r²SCAN run on TiIrCu (#63) finished: softest optical mode frequency at q = 0 (negative if unstable) = 18.73 1/cm
HSE12s run on TaSnSe2 (P-6m2) finished: atomic volume = 23.4 A^3/atom
PBE0 run on monoclinic Cu2SiS3 (Cc), +2.4% uniaxial strain along [001] finished: calculated electronic band gap = 3.02 eV; vs observed: unstrained Cu2SiS3 (Cc): band gap 2.56 eV (powder)
PET-OMAD-S (machine-learned potential) run on Ta3Ga2 (P4/mbm) finished: formation energy per atom = -0.33 eV/atom
r²SCAN run on Mg3ScGaO6 (#160) finished: electron band mass = 0.51 mₑ
r²SCAN run on NaLi2BiBr6 (#148) (remark: without LO-TO splitting) finished: maximum zone-center phonon frequency (no LO-TO splitting) = 251 1/cm
LDA run on NaAlSe2 (R3m) finished: atomic volume = 20.3 A^3/atom; vs observed: NaAlSe2 (C2/c): volume 24.88 Å³/atom (diffraction)
optPBE-vdW run on ZrTi4VN6 (P3m1) finished: atomic volume = 9.9 A^3/atom
LDA run on Ta2Zr2GeSi (#99) finished: near-Fermi-level density of states (DOS, window half-width ≈ 0.2 eV) = 0.670 states/eV per atom
AM05 run on WNi4 (#166) finished: spin polarisation near the Fermi level = -53.56 %, largest atomic spin magnetic moment = 0.519 Bohr magnetons
Stillinger-Weber (force field) run on Hg3ZnS2Te2 (#25) finished: compression modulus = 58 GPa
HSE run on L21 HfNi2Sn finished: near-Fermi-level density of states (DOS, window half-width ≈ 0.2 eV) = 0.335 states/eV per atom, mean magnitude of the group velocity on the Fermi surface = 5.466 10⁵ m/s
HSE run on AgCuMgSnTe4 (#82), -1% strain applied along the [001] axis finished: calculated electronic band gap = 0.92 eV
GGA-PBEsol run on NaAlS2 (#15) finished: compression modulus = 24 GPa
HSE run on GaAlB2Sb4 (#38) finished: softest optical mode frequency at q = 0 (negative if unstable) = 57.88 1/cm
GGA-PBEsol run on CaSnO3 (#148), +2% biaxial strain parallel to (0001), zero out-of-plane strain finished: calculated direct band gap = 2.976 eV
GGA-PBEsol run on ZrSnO4 (#119) finished: formation energy per atom = -2.55 eV/atom
HSE run on LaYV2O8 (#82), under biaxial strain of -2% in the (100) plane finished: calculated direct band gap = 4.460 eV
TASK run on GaAl2BSb4 (R3m) finished: near-Fermi-level density of states (DOS, window half-width ≈ 0.2 eV) = 0.024 states/eV per atom
r²SCAN run on Rb2V2Br3Cl3 (#6) (remark: not the ground state; doubtful) finished: hole eff. mass (directional harmonic avg.) = 2.732 mₑ
DD-RSH-CAM run on Zn4S2SeTe (#6), -0.8% strain applied along the [100] axis finished: calculated direct band gap = 2.448 eV
LDA run on Ca6Si2SO (#12) finished: polycrystalline shear wave velocity = 3.158 km s⁻¹, Debye characteristic temperature from elastic data = 370.8 K
r²SCAN run on W2C (P-31m) finished: atomic volume = 12.5 A^3/atom
GGA-PBEsol run on TiV3C4 (#221) finished: compression modulus = 312 GPa
EAM (force field) run on WPtAu (#129) (remark: doubtful: it relaxed to a cell whose proportions differ from the given one's by over 8%) finished: compression modulus = 162 GPa
LDA run on LaTiP2 (#166) finished: near-Fermi-level density of states (DOS, window half-width ≈ 0.2 eV) = 0.581 states/eV per atom, mean magnitude of the group velocity on the Fermi surface = 3.929 10⁵ m/s
GGA-PBEsol run on AuIn2 (#15) finished: average of the 5 shortest interatomic distances from the In site = 2.935 Å
WC run on SnGe2 (P-3m1) finished: near-Fermi-level density of states (DOS, window half-width ≈ 0.2 eV) = 0.063 states/eV per atom
HSE run on MgLa4Ga (#123) (remark: doubtful) finished: near-Fermi-level density of states (DOS, window half-width ≈ 0.2 eV) = 1.004 states/eV per atom
HSE03 run on hcp Ti, +3.6% shear, axes [0001] and [11-20] finished: calculated electronic band gap = 0.00 eV; vs observed: unstrained Ti (P63/mmc): band gap 0 eV (a metal, no gap)
LDA run on Ca4YScTe6 (C2/m) finished: near-Fermi-level density of states (DOS, window half-width ≈ 0.4 eV) = 0.465 states/eV per atom
MS-PBEl run on Mo2PdTe3Se3 (#146) finished: total magnetic moment per atom = 0.00 μ_B/atom